Calculated properties

| Formula | Space group | Case | Functional | Remark | Result | lab value |
|---|---|---|---|---|---|---|
| rhombohedral Ga2SnI6 | R3 | - | HSE06+D3 | - | a-axis length 7.469 Å; c-axis length 23.97 Å; crystal density 4.386 g/cm^3; average nearest-neighbor distance 2.634 Å; mean interatomic distance between gallium and its 4 nearest neighbouring atoms 2.560 Å | - |
| hexagonal AuCuIn2O4 | P-6m2 | under 4 GPa | hybrid DFT (HSE06) | - | a-axis length 3.276 Å; c-axis length 11.90 Å; crystal density 8.318 g/cm^3; average nearest-neighbor distance 1.986 Å; average distance from the In site to its 6 nearest neighbors 2.162 Å | - |
| orthorhombic AuBiOS | Cmme | - | DFT (r2SCAN) | - | a-axis length 5.639 Å; b lattice parameter 5.664 Å; c-axis length 9.236 Å; crystal density 10.22 g/cm^3; average nearest-neighbor distance 2.368 Å | - |
| monoclinic CaTa2O6 | C2/m | - | DFT-PBEsol | doubtful | a-axis length 9.975 Å | - |
| rutile CrO2 | - | - | DFT (r2SCAN) | not the ground state | a-axis length 4.445 Å; c-axis length 2.880 Å; crystal density 4.904 g/cm^3; average nearest-neighbor distance 1.886 Å | a = 4.41 Å, density = 4.9 g/cm³ |
| PdAu2Zn2 | R-3m | at 6 GPa | DFT (r2SCAN) | - | a-axis length 4.271 Å; c-axis length 14.11 Å; crystal density 14.10 g/cm^3; average nearest-neighbor distance 2.596 Å; min. Au–1NN distance 2.587 Å; maximum first-shell bond length around gold 3.223 Å | - |
| YLu2F3Br6 | C2/m | +1% uniaxial strain along [001] | r2SCAN+D3(BJ) | - | a-axis length 5.830 Å; b lattice parameter 12.90 Å; c-axis length 9.192 Å; crystal density 4.860 g/cm^3; average nearest-neighbor distance 2.438 Å; min. F–1NN distance 2.118 Å | - |
| tetragonal TaF4 | I4/mmm | biaxially strained by -1% in the (001) plane | r2SCAN+D3(BJ) | - | a-axis length 4.024 Å; c-axis length 7.872 Å; crystal density 6.694 g/cm^3; average nearest-neighbor distance 1.936 Å; min. F–1NN distance 1.885 Å; maximum first-shell bond length around fluorine 2.012 Å | - |
| trigonal MgZn2Se3 | P3m1 | - | DFT (r2SCAN) | - | a-axis length 4.067 Å; c-axis length 10.00 Å; crystal density 4.543 g/cm^3; average nearest-neighbor distance 2.470 Å | - |
| cubic PdAgZn2 | Fm-3m | - | DFT (r2SCAN) | - | a-axis length 6.168 Å; crystal density 9.769 g/cm^3; average nearest-neighbor distance 2.671 Å | - |
| monoclinic Sr5CaAg4Zn2 | C2/m | under 8 GPa | DFT (r2SCAN) | - | a-axis length 10.31 Å; b lattice parameter 7.195 Å; c-axis length 8.206 Å; crystal density 5.975 g/cm^3; average nearest-neighbor distance 3.093 Å; min. Zn–1NN distance 3.136 Å | - |
| La2Ni2I | P-6m2 | - | DFT (r2SCAN) | - | a-axis length 4.123 Å; c-axis length 8.868 Å; crystal density 6.639 g/cm^3; average nearest-neighbor distance 2.860 Å | a = 4.139, c = 8.814 Å (296 K, X-ray diffraction) |
| ramsdellite TiO2 | - | - | hybrid DFT (HSE06) | - | a-axis length 9.428 Å; b lattice parameter 2.954 Å; c-axis length 4.893 Å; crystal density 3.893 g/cm^3; average nearest-neighbor distance 1.884 Å; min. Ti–1NN distance 1.877 Å | a = 9.459, b = 2.958, c = 4.902 Å (diffraction, on the paper's own axes), density = 3.87 g/cm³ (TiO2-R (ramsdellite)) |
| tetragonal KRh2P2 | I4/mmm | - | DFT (r2SCAN) | - | a-axis length 3.900 Å; c-axis length 13.13 Å; crystal density 5.102 g/cm^3; average nearest-neighbor distance 2.544 Å | a = 3.884, c = 12.986 Å (diffraction) |
| In2GaP3 | P3m1 | - | DFT (r2SCAN) | - | a-axis length 4.070 Å; c-axis length 20.00 Å; crystal density 4.541 g/cm^3; average nearest-neighbor distance 2.456 Å | - |
| rhombohedral Pb2SSe | R-3m | - | DFT (r2SCAN) | - | a-axis length 4.296 Å; c-axis length 21.04 Å; crystal density 7.783 g/cm^3; average nearest-neighbor distance 3.019 Å | - |
| rhombohedral ScZnAlO4 | R3m | uniaxial strain ∥ [0001]: +2.4% | DFT (r2SCAN) | - | a-axis length 3.199 Å; c-axis length 25.92 Å; crystal density 4.365 g/cm^3; average nearest-neighbor distance 1.942 Å; min. O–1NN distance 1.847 Å; maximum first-shell bond length around oxygen 2.138 Å | - |
| trigonal W4Se5Te3 | P3m1 | uniaxial strain ∥ [1-100]: +3% | r2SCAN+rVV10 | - | a-axis length 3.456 Å; c-axis length 26.98 Å; crystal density 9.165 g/cm^3; average nearest-neighbor distance 2.598 Å; min. W–1NN distance 2.542 Å; maximum first-shell bond length around tungsten 2.726 Å | - |
| hexagonal SrIn5 | P6/mmm | - | DFT-PBEsol | - | a-axis length 5.172 Å; c-axis length 6.911 Å; crystal density 6.864 g/cm^3; average nearest-neighbor distance 3.129 Å | - |
| monoclinic Hg3As2I2 | C2/m | under 2 GPa | r2SCAN+D3(BJ) | - | a-axis length 12.39 Å; b lattice parameter 3.918 Å; c-axis length 8.537 Å; crystal density 8.185 g/cm^3; average nearest-neighbor distance 2.643 Å; min. Hg–1NN distance 2.508 Å | - |
| triclinic SrAs2S4 | P1 | - | DFT (r2SCAN) | - | a-axis length 5.662 Å; b lattice parameter 5.956 Å; c-axis length 5.958 Å; crystal density 3.280 g/cm^3; average nearest-neighbor distance 2.325 Å; average distance from S to the nearest atom 2.245 Å | - |
| tetragonal Ga2AlNP2 | I-4m2 | uniaxial strain ∥ [001]: -1.5% | DFT (r2SCAN) | - | a-axis length 3.666 Å; c-axis length 15.13 Å; crystal density 3.958 g/cm^3; average nearest-neighbor distance 2.192 Å; min. P–1NN distance 2.309 Å; maximum first-shell bond length around phosphorus 2.313 Å | - |
| tetragonal MgH2 | - | - | DFT (r2SCAN) | - | a-axis length 4.472 Å; c-axis length 2.989 Å; crystal density 1.462 g/cm^3; average nearest-neighbor distance 1.927 Å; minimum nearest-neighbour distance for Mg 1.927 Å | a = 4.517, c = 3.02 Å (tetragonal), density = 1.45 g/cm³ |
| hexagonal AgF2H | P63/mmc | - | DFT (r2SCAN) | doubtful: two programs disagree under PBEsol | a-axis length 3.712 Å; c-axis length 9.369 Å | - |